[PBEsol] TaVIr10 in Imm2: cell volume per atom = 14.2 Å^3/atom
[r2SCAN] Ga4Al3As7 in R3, at 6 GPa: cell volume per atom = 21.3 Å^3/atom
[r2SCAN] Pd6MnNiS8 in P2/m, +0.5% uniaxial strain along [100]: cell volume per atom = 17.2 Å^3/atom
[r²SCAN+D3(BJ)] PtNO2F6 in Cmmm, +1.6% uniaxial strain along [010]: cell volume per atom = 12.5 Å^3/atom
[PBEsol] In2Ge2O7 in Fd-3m, -1.5% biaxial strain in the (111) plane: cell volume per atom = 10.4 Å^3/atom; vs experimental value: unstrained In2Ge2O7 (C2/m): volume 12.54 Å³/atom (diffraction)
[PBEsol] YbNiIn2 in Cmcm, -2% uniaxial strain along [010]: cell volume per atom = 20.0 Å^3/atom; vs experimental value: unstrained YbNiIn2 (Cmcm): volume 21.08 Å³/atom (diffraction)
[HSE06+D3] HfPtS4 in P-3m1: cell volume per atom = 20.6 Å^3/atom
[r2SCAN] NbP2 in C2/m: cell volume per atom = 16.1 Å^3/atom
[SevenNet-0 (machine-learned potential)] ScTaO4 in Cmmm, -1% uniaxial strain along [010]: cell volume per atom = 12.2 Å^3/atom
[HSE06] TiZn2Al5 in C2/m: cell volume per atom = 16.1 Å^3/atom
[r2SCAN] Au9InSn2 in P-6m2: cell volume per atom = 20.8 Å^3/atom
[PBEsol] Y4Pt3Ga in Pmm2, +1% biaxial strain in the (001) plane: cell volume per atom = 22.0 Å^3/atom